Computed values

Compound & Symmetry & System & measured & Theory & Remark & Result \\
\hline
Si4 Ta1 Ti1 & F222 & - & - & DFT (PBE) & - & heat of formation -0.52 eV/atom \\
Pt1 S4 Sn1 & C2/m & biaxially strained by +1.5% in the (001) plane & - & PBE+D3(BJ) & doubtful & static ε_r 15.0 \\
O6 Sb2 W1 & Aea2 & -3% biaxial strain in (001), no Poisson relaxation & O6 Sb2 W1 (P-1): band gap 2.42 eV (nanostructure, UV-vis absorption edge of a suspension) & DFT-LDA & - & theoretical band gap 0.89 eV \\
Co4 Ni1 Si10 & I4/m & -2.25% biaxial strain in (001), no Poisson relaxation & - & PET-OMat-S (machine-learned potential) & - & energy difference ΔE with respect to the unstrained lattice 17.77 meV per atom; average of the two in-plane principal stresses (tension taken as positive) -10.37 GPa \\
Co3 In2 Pd3 Sn2 & Pmm2 & - & - & PBE+rVV10L & - & DOS near E_F (about ±0.2 eV) 0.851 states/eV per atom; spin polarization near the Fermi level -32.07 %; largest local spin magnetic moment μ_spin 1.168 μ_B \\
HfSnSeS3 & - & sheet, -1.6% uniaxial strain in its plane, at right angles to a shortest lattice vector & - & revPBE & - & electron affinity χ 6.00 eV \\
C5 Ta2 Ti2 V1 & R-3m & - & - & DFT (PBEsol) & - & DOS near E_F (about ±0.2 eV) 0.337 states/eV per atom; isotropic shear modulus μ (Hill approximation) 218.6 GPa; VRH-averaged elastic modulus E 529.5 GPa; elastic stiffness c11 593.0 GPa; elastic stiffness c12 150.7 GPa; elastic stiffness c13 176.9 GPa \\
chalcopyrite CuGaSe2 & - & - & a = 5.607, c = 11.054 Å (chalcopyrite), density 5.56 g/cm³ (chalcopyrite) & DFT (PBEsol) & - & unit-cell edge length a 5.575 Å; c lattice constant 11.08 Å; mass per unit volume 5.616 g/cm3; mean nearest-neighbour distance 2.397 Å; minimum first-shell distance around Ga 2.434 Å; distance from Ga to its farthest first-shell neighbor 2.434 Å \\
C2 N3 Zr5 & C2/m & - & - & PET-OMat-S (machine-learned potential) & - & isotropic shear modulus μ (Hill approximation) 152.5 GPa; VRH-averaged elastic modulus E 375.3 GPa; ν (Hill average) 0.231; longitudinal sound speed in the polycrystalline material 7.926 km/s; transverse sound velocity v_t of the polycrystalline aggregate 4.690 km/s; Debye temperature from elastic wave velocities 666.3 K \\
Si4 Ta1 Ti3 & Pmmm & - & - & DFT (PBE) & - & DOS near E_F (about ±0.2 eV) 0.597 states/eV per atom \\
ordered In0.2Al0.8As0.6Sb0.4 & R3m & - & - & DFT (PBEsol) & - & hole effective mass m_h* harmonically averaged over directions 0.185 m_e \\
F3 K1 Sn1 & Pm-3m & - & - & DFT (PBE) & - & elastic stiffness c44 7.27 GPa; ν (Hill average) 0.348; longitudinal sound speed in the polycrystalline material 4.231 km/s; transverse sound velocity v_t of the polycrystalline aggregate 2.041 km/s; Debye temperature from elastic wave velocities 245.9 K \\
Al2 Ga2 O8 Sn1 & C2/m & +2% strain applied along the [001] axis & - & DFT (PBE) & - & distance from Sn to its farthest first-shell neighbor 2.098 Å; average strain perpendicular to the loading direction -0.677 % \\
rhombohedral GdCr3B4O12 & - & - & - & PBE+U & - & magnetization M 0.80 μ_B/atom \\
ordered Hf0.5Zr0.5Se2 & - & free-standing 2D crystal, uniaxial strain ε_xx = +3%, x ∥ shortest lattice vector & - & DFT (PBE) & - & electron affinity χ 5.17 eV \\
Ni5 Pd3 & P2/m & applied [100]–[010] shear of +1.5% & - & DFT (PBEsol) & - & magnetization M 0.56 μ_B/atom \\
Co1 Fe4 Ni2 Pd1 & Amm2 & biaxially strained by +3% in the (001) plane & - & DFT (PBEsol) & - & theoretical band gap 0.00 eV \\
wurtzite GaAs & P6_3mc & biaxially strained by -1% in the (10-10) plane & - & DFT (PBEsol) & - & lowest optical phonon frequency at Γ (imaginary shown as negative) 51.53 1/cm \\
Cl1 O4 Sm1 Y2 & P4/mmm & at a pressure of 3 GPa & - & SevenNet-l3i5 (machine-learned potential) & - & average volume per atom 17.1 Å3/atom \\
L12 Ni3Fe & Pm-3m & - & Ni3Fe (phase not stated): Debye temperature 400 K (calorimetric, approximate value, specific heat) & PET-OMat-S (machine-learned potential) & - & longitudinal sound speed in the polycrystalline material 5.739 km/s; transverse sound velocity v_t of the polycrystalline aggregate 3.298 km/s; Debye temperature from elastic wave velocities 490.3 K \\
GaInAl2N4 & P2/m & - & - & DFT-LDA & - & heat of formation -1.00 eV/atom \\
hexagonal close-packed Lu & - & - & - & CHGNet 0.3.0 (machine-learned potential) & - & lowest optical phonon frequency at Γ (imaginary shown as negative) 42.10 1/cm \\
Bi1 Na1 O6 Sn2 & P4mm & at a pressure of 3 GPa & - & PBE0@PBE & - & theoretical E_g^dir 4.670 eV \\
ThIr5 & P6/mmm & - & - & DFT (PBEsol) & without LO-TO splitting & highest phonon wavenumber at q = 0 (without LO–TO splitting) 218 1/cm \\